## ScZr2N3 (space group P63/mmc, No. 194)
r²SCAN+rVV10 results
volume: 11.9 Å³ per atom

## TlAgGeTe3 (space group P4/mcc, No. 124)
r2SCAN results
volume: 33.6 Å³ per atom

## HgCdI4 (space group P-4m2)
r2SCAN results
volume: 43.2 Å³ per atom

## palladium monoantimonide (space group I4/m, No. 87), non-spin-polarized
r2SCAN results
volume: 22.7 Å³ per atom
lab value: PdSb (P63/mmc): volume = 20.10 Å³/atom (diffraction)

## SnP (space group R-3m)
r2SCAN results
volume: 23.2 Å³ per atom

## HeB12 (space group R-3m)
r2SCAN results
volume: 6.9 Å³ per atom

## TlHg2Cl5 (space group P21/m, No. 11)
r²SCAN+rVV10 results
volume: 27.2 Å³ per atom

## Zr8Al4C11 (space group R-3m, No. 166)
r2SCAN results
volume: 12.6 Å³ per atom

## ScGa7N8 (space group Cm, No. 8)
r2SCAN results
volume: 11.7 Å³ per atom

## AcCoC2 (space group P41)
r2SCAN results
volume: 14.5 Å³ per atom

## BeNb2SiO8 (space group I-4m2, No. 119)
HSE06 results
volume: 9.7 Å³ per atom

## palladium monohydride (space group Pbam, No. 55)
r2SCAN results
volume: 8.9 Å³ per atom
lab value: PdH (Fm-3m): volume = 8.12 Å³/atom (diffraction)